DFT results

When monoclinic TlGaSe2 in C2/c is calculated with PBE (remark: it relaxed far from the starting structure), the length of lattice vector a is 11.040 Å, the b lattice parameter is 11.006 Å, the unit-cell parameter c is 16.046 Å and the interaxial angle β is 99.46 deg. Measurements on TlGaSe2 (C2/c) find a = 10.772, b = 10.771, c = 15.636 Å (monoclinic layered, literature crystal structure, on the paper's own axes). We ran r2SCAN+D4 on filled skutterudite CeFe4P12 in Im-3 and found that its C33 is 385 GPa, its C44 is 142 GPa and its C66 is 142 GPa. We ran LDA on AlB2-type MnB2 in P6/mmm and found that its average volume per atom is 7.2 Å³/atom. In the lab, it shows a volume of 7.93 Å³/atom (diffraction). When Tl4Nb2S11 in P-1 is calculated with AM05, the calculated E_g is 1.18 eV. We ran optB88-vdW on Cs2AgBiCl6 double perovskite in Fm-3m and found that its average volume per atom is 31.5 Å³/atom. In the lab, it shows a volume of 31.43 Å³/atom (293 K, diffraction). When K3Cu3Th2S7 in Cmcm (r²SCAN-relaxed geometry) is calculated with HSE06, the calculated E_g is 2.29 eV. In experiments on it, the optical gap is 2.49 eV (at an unstated temperature, by optical spectroscopy). We ran HSE06 on alpha-MgH2 in P42/mnm and found that its calculated minimum direct band gap is 5.75 eV. When Yb-211 (BaYb2CuO5) is calculated with RPBE, the E_form is -2.16 eV atom⁻¹. We ran PBE0 on Hf5Sn3 in P63/mcm and found that its E_form is -0.47 eV atom⁻¹. When CeB6 in Pm-3m is calculated with r2SCAN (remark: in its own antiferromagnetic order), the net magnetic moment μ is 0.00 Bohr magnetons per atom. We ran r2SCAN0 on NaMgF3 in Pnma and found that its bulk modulus K is 81 GPa. Measurements on NaMgF3 (Pnma) find a bulk modulus of 75.7 GPa (perovskite, 298 K, adiabatic, Voigt-Reuss-Hill average). We ran rev-vdW-DF2 on orthorhombic SrPbO3 in Pnma and found that its average volume per atom is 15.1 Å³/atom. Experimentally, SrPbO3 (Pnma) has a volume of 14.54 Å³/atom (diffraction). When Rh2FeSn in I4/mmm is calculated with r2SCAN, the length of lattice vector a is 4.133 Å and the unit-cell parameter c is 7.002 Å. In experiments on it, a = 4.15, c = 6.91 Å. When gamma-Sn3N4 (r²SCAN-relaxed geometry) is calculated with G₀W₀@PBE, the calculated E_g is 1.36 eV. In the lab, Sn3N4 (Fd-3m) shows a band gap of 1.55 eV (γ, spinel). We ran optB86b-vdW on grossular garnet Ca3Al2Si3O12 and found that its average volume per atom is 10.5 Å³/atom. Measurements on Ca3Al2Si3O12 (Ia-3d) find a volume of 10.38 Å³/atom (156 K, diffraction). When hexagonal HfB2 is calculated with LAK, the E_form is -1.03 eV atom⁻¹. Experimentally, it has a formation enthalpy of -80 kcal/mol (298 K). When BaCuTeF in P4/nmm is calculated with PBE0, the calculated E_g is 2.67 eV. In experiments on it, the band gap is 2.3 eV (P4/nmm, 298 K, bulk). We ran RPBE on KCu4AsS4 in P21 (remark: it relaxed far from the starting structure) and found that its average volume per atom is 22.3 Å³/atom. In experiments on KCu4AsS4 (P21), the volume is 19.65 Å³/atom (293 K, diffraction). When MnB4 in P21/c is calculated with vdW-DF3-opt2, the net magnetic moment μ is 0.00 Bohr magnetons per atom. We ran LDA on ZrSeS in P3m1 and found that its E_form is -1.48 eV atom⁻¹. When Fe2(SeO3)3 in P63/m is calculated with HSEsol (remark: in its own antiferromagnetic order), the net magnetic moment μ is 0.00 Bohr magnetons per atom. When K2Si2O5 in Cc is calculated with optB86b-vdW, the length of lattice vector a is 16.233 Å, the b lattice parameter is 11.297 Å, the unit-cell parameter c is 9.918 Å and the interaxial angle β is 115.63 deg. We ran PBEsol on Sc5Ga3 in P63/mcm and found that its length of lattice vector a is 8.013 Å and its unit-cell parameter c is 5.858 Å. Experiment gives it a = 8.067, c = 6.036 Å (Si3Mn5 type). When B2 TmZn is calculated with PBE+D3, the isotropic shear modulus is 37.8 GPa, the Young's modulus of a randomly oriented polycrystal is 96.3 GPa, the Poisson's ratio of a randomly oriented polycrystal is 0.274, the C11 is 102 GPa, the C12 is 55.8 GPa and the C13 is 55.8 GPa. In experiments on it, the shear modulus is 38.1 GPa (single crystal, 300 K, Hill average of measured single-crystal elastic constants), the Young's modulus is 97 GPa (single crystal, 300 K, Hill average of measured single-crystal elastic constants), the Poisson's ratio is 0.27 (single crystal, 300 K, Hill average of measured single-crystal elastic constants), the C11 is 103.03 GPa (300 K) and the C12 is 55.23 GPa (300 K).